First-principles data

Compound & Symmetry & Case & Theory & Remark & Result & experiment \\
\hline
Sn$_2$NiF$_6$ & P$\bar{3}$ & two-dimensional (2D) nanosheet, 2 layers & hybrid DFT (HSE06) & - & EA 2.8 eV & - \\
Ta$_2$Co$_3$Au$_2$ & R$\bar{3}$m & neutral V$_{Au}$, 28-atom cell, from the pure elements & PET-OMat-S (machine-learned potential) & - & ΔE$_f$ 1.7 eV & - \\
Ba$_3$TaSn$_2$O$_9$ & P4/mmm & neutral Ba$_{i}$, 30-atom cell & DFT (PBEsol) & - & electronic density of states near the Fermi level (within about 0.4 eV) 0.218 states/eV per atom & - \\
PtIn$_2$(101) surface & I4/mcm & 8.5 Å film & DFT (PBEsol) & - & surface energy γ 0.9 J m-2 & - \\
CaFeNiAs$_2$ & - & (100) surface slab, about 8 Å thick, with Bi for the outermost As & DFT (PBEsol) & - & E$_{vac}$ − E$_F$ 4.0 eV & - \\
MgScPd$_4$Ga$_2$ & R$\bar{3}$m & - & hybrid DFT (HSE06) & - & electronic density of states near the Fermi level (within about 0.4 eV) 0.343 states/eV per atom & - \\
UCoAs$_2$(100) surface & P4/nmm & 5.9 Å film & DFT (PBEsol) & - & nearest-neighbor distance averaged over all atoms 2.529 Å; slab thickness between the outermost nuclei 4.184 Å; separation of the closest pair of atoms 2.284 Å & - \\
LaAu$_2$GaSi & P4/nmm & - & PET-MAD-S 1.6 (machine-learned potential) & without LO-TO splitting & highest optical phonon frequency at Γ 387 cm-1 & - \\
Al$_2$BAs$_3$(010) surface & Imm2 & 11.4 Å film & hybrid DFT (HSE06) & - & calculated energy band gap 1.2 eV & - \\
BaGd$_2$PdO$_5$ & P4/mbm & - & DFT (PBEsol) & - & cell length a 6.554 Å; length of lattice vector c 5.833 Å & a = 6.608, c = 5.873 Å (diffraction) \\
SiN$_2$(001) surface & Pa$\bar{3}$ & 8.9 Å film & WC & - & surface energy γ 2.5 J m-2 & - \\
Ba$_4$Au$_3$ & C2/m & - & hybrid DFT (HSE06) & - & electronic density of states near the Fermi level (within about 0.4 eV) 0.598 states/eV per atom; G$_{VRH}$ 8.19 GPa; Young's modulus E in the Hill approximation 21.45 GPa; VRH Poisson's ratio 0.309; isotropic aggregate V$_P$ 2.184 km s⁻¹; speed of sound (shear waves, polycrystal) 1.147 km s⁻¹ & - \\
In$_2$CrAlO$_6$ & R3 & - & hybrid DFT (HSE06) & - & magnetic moment 0.3 μB/atom & - \\
Au$_4$Si(110) surface & I$\bar{4}$2m & 8.0 Å film & DFT (r2SCAN) & - & electronic density of states near the Fermi level (within about 0.2 eV) 0.163 states/eV per atom & - \\
LiMgFeO$_3$ & C2 & neutral V$_{Fe}$, 36-atom cell & PBEsol+SOC & - & net spin magnetisation per cell 1.99 Bohr magnetons; maximum site-projected spin moment 3.729 Bohr magnetons; largest single-atom μ$_{orb}$ (magnitude) 0.030 Bohr magnetons & - \\
HfZrTaSe6 & - & neutral Ta-on-Hf antisite in a sheet, 36-atom cell & DFT (r2SCAN) & - & geometric thickness (center to center of the outermost atoms) 3.250 Å; mean outward NN displacement Δr around the defect -0.024 Å; maximum atomic displacement in the host lattice 0.140 Å & - \\
ferroelectric lithium niobate & R3c & Ca$_{Nb}$, 1 in 8 & DFT (r2SCAN) & - & substitution energy 7.8 eV & - \\
LaRhSn$_2$(100) surface & Cmcm & 4.5 Å film & HSE12s & - & calculated energy band gap 0.0 eV & - \\
Rb$_2$ZrCl$_2$I$_4$(001) surface & C2/m & 12.8 Å film & DFT (PBEsol) & - & surface energy γ 0.1 J m-2 & - \\
KInGe$_2$O$_6$(001) surface & C2/c & 8.2 Å film & DFT (r2SCAN) & - & nearest-neighbor distance averaged over all atoms 1.865 Å; slab thickness between the outermost nuclei 8.294 Å; separation of the closest pair of atoms 1.680 Å & - \\
VSn$_2$Se$_6$ & C2/m & two-dimensional (2D) nanosheet, 1 layer & BEEF-vdW & - & E$_{vac}$ − E$_F$ 5.9 eV & - \\
MoWRu$_6$Ge$_8$ & R3 & - & DFT (PBEsol) & - & formation energy from the elements -0.2 eV/atom & - \\
Sc$_2$Ga$_2$AlN$_5$ & C2/m & - & DFT (r2SCAN) & - & cell length a 10.05 Å; b-axis lattice constant 3.033 Å; length of lattice vector c 7.448 Å & - \\
Zr$_3$IrGa$_5$(10$\bar{1}$0) surface & P$\bar{6}$2m & 5.7 Å film & BEEF-vdW & - & E$_{vac}$ − E$_F$ 3.9 eV & - \\
Y$_5$NiSe$_4$(110) surface & I4/m & 12.6 Å film & DFT (r2SCAN) & - & surface energy γ 0.8 J m-2 & - \\
Hf$_5$TiN$_5$ & C2/m & neutral V$_{N}$ (site 1 of 3), 33-atom cell & DFT (r2SCAN) & - & electronic density of states near the Fermi level (within about 0.4 eV) 0.408 states/eV per atom & - \\
WRu$_2$Pt & Cmcm & - & DFT (r2SCAN) & - & ρ$_{calc}$ 16.82 g/cm³; nearest-neighbor distance averaged over all atoms 2.667 Å; cell length a 5.541 Å; b-axis lattice constant 9.447 Å; length of lattice vector c 4.383 Å; average nearest-neighbor distance around Pt (CN = 12) 2.737 Å & - \\
L12 MgPt$_3$(111) surface & - & 9.0 Å film & DFT (PBEsol) & doubtful & electronic density of states near the Fermi level (within about 0.2 eV) 0.890 states/eV per atom & - \\
Na$_2$CaZn$_2$O$_4$ & C2/m & Ga$_{Zn}$, 1 in 6 & DFT (r2SCAN) & - & cell length a 11.15 Å; b-axis lattice constant 3.355 Å; length of lattice vector c 8.175 Å; mean distance between the dopant and its 4 nearest neighbours 1.891 Å; change in average atomic volume 1.197 % & - \\
Ta$_3$Mo(100) surface & I4/mmm & 6.9 Å film & hybrid DFT (HSE06) & - & E$_{vac}$ − E$_F$ 4.9 eV & - \\
Ga$_4$Al$_2$PAs$_5$ & Pm & - & hybrid DFT (HSE06) & - & calculated widest DOS gap near the Fermi level E$_F$ 2.027 eV; calculated HOMO-LUMO gap 2.027 eV & - \\
CoNiCu2 & P3m1 & - & vdW-DF-cx & - & electronic density of states near the Fermi level (within about 0.4 eV) 0.787 states/eV per atom; spin polarization ratio near the Fermi energy -35.16 %; maximum site-projected spin moment 1.639 Bohr magnetons & - \\